## ordered Ga0.5Al0.5N (Pmmn, orthorhombic), ε_biax = -1% in the (100) plane
PET-OMat-S+D3(BJ) (machine-learned potential) results
cell volume per atom: 8.7 A^3/atom

## COS (R3m, rhombohedral)
LDA results
cell volume per atom: 17.9 A^3/atom

## Mg4ZnGa (I422, tetragonal)
vdW-DF3-opt1 results
cell volume per atom: 19.6 A^3/atom

## ZrTiSe2Te2 (P3m1)
rVV10 results
cell volume per atom: 27.0 A^3/atom

## Zr2Ni2Sn (Cmmm, orthorhombic)
LDA results
cell volume per atom: 16.6 A^3/atom
observed: Zr2Ni2Sn (P4/mbm): volume 17.05 Å³/atom (diffraction)

## GaAl2P2Sb (I-4m2, tetragonal), ε_biax = +3% in the (001) plane
r²SCAN results
cell volume per atom: 23.9 A^3/atom

## GaAsO4 (I4_1/amd, tetragonal)
MS0 results
cell volume per atom: 10.5 A^3/atom
observed: GaAsO4 (P3121): volume 13.63 Å³/atom (293 K, diffraction)

## NbWMo2 (Imm2, orthorhombic)
PBEsol results
cell volume per atom: 15.9 A^3/atom

## zinc-blende BeS, ε_biax = +2% in the (110) plane
mBEEF results
cell volume per atom: 14.8 A^3/atom

## TlAlS2 (I-4m2)
PET-MAD-S 1.6 (machine-learned potential) results
cell volume per atom: 23.2 A^3/atom

## W2IrNi (Pmm2), +3% uniaxial strain along [100]
HSE06 results
cell volume per atom: 14.2 A^3/atom

## RbMgRhCl6 (P312, trigonal)
BEEF-vdW results
cell volume per atom: 29.2 A^3/atom